First-principles data

- tetragonal strontium hydride chloride [P4/nmm, No. 129]: HSE06 atomic volume 19.7 A^3/atom; vs observed: volume = 19.55 Å³/atom (diffraction)
- trigonal CeO6Pt2 [P-31m, No. 162]: r2SCAN net magnetic moment μ 0.00 μB/atom
- CsKMnSe4 [Cc]: r2SCAN volumetric mass density 3.73 g/cm³, cohesion energy 3.05 eV/atom
- orthorhombic Ge2MgOs [Cmcm, No. 63]: r2SCAN volumetric mass density 9.37 g/cm³, energy above the convex hull of competing phases 19 meV per atom, cohesion energy 4.54 eV/atom, density of states at the Fermi energy 0.14 per eV per atom
- orthorhombic nickelic oxide [Pbcn, No. 60]: PBE maximum magnetic moment on an individual atom 0.65 Bohr magnetons, magnetisation μ0M 0.00 T, absolute value of the spin polarization at EF 0.0 %, energetic preference for ferromagnetism over the lowest-lying alternative ordering -13 meV per magnetic atom
- trigonal CdMg5Pb3 [P3m1, No. 156]: r2SCAN net magnetic moment μ 0.00 μB/atom
- calcite-type GaBO3 [R-3c]: r2SCAN modulus of rigidity 117 GPa, Young's modulus of elasticity 297 GPa
- half-Heusler CoNbSn: PBE ΔEf -0.32 eV/atom
- tetragonal HfLuTe [I4/mmm, No. 139]: r2SCAN+rVV10 net magnetic moment μ 0.00 μB/atom
- tetragonal F4GaRb [I41/a, No. 88]: r2SCAN atomic volume 17.5 A^3/atom
- rhombohedral Cd2LuO6Ta [R3, No. 146]: r2SCANh computed minimum direct energy gap 3.90 eV, volumetric mass density 8.75 g/cm³, energy above the convex hull of competing phases 24 meV per atom
- monoclinic MnC2O4·2H2O [C2/c, No. 15]: r2SCAN+U+rVV10 net magnetic moment μ 0.00 μB/atom
- orthorhombic ferric orthophosphate [C222, No. 21]: r2SCAN ΔEf -2.07 eV/atom; vs observed: FePO4 (phase not stated): formation enthalpy = -299.6 kcal/mol (298 K)
- Au4P2S6 [C2]: HSE06 computed energy band gap 1.69 eV
- orthorhombic NaScSe4Sr2 [Cmmm, No. 65]: derived from G0W0 with the Bethe-Salpeter equation (from r2SCAN) computed distance of the optical gap E_opt from 3.1 eV 0.10 eV
- hexagonal AsO3Tl3 [P63, No. 173]: HSE06 ΔEf -0.87 eV/atom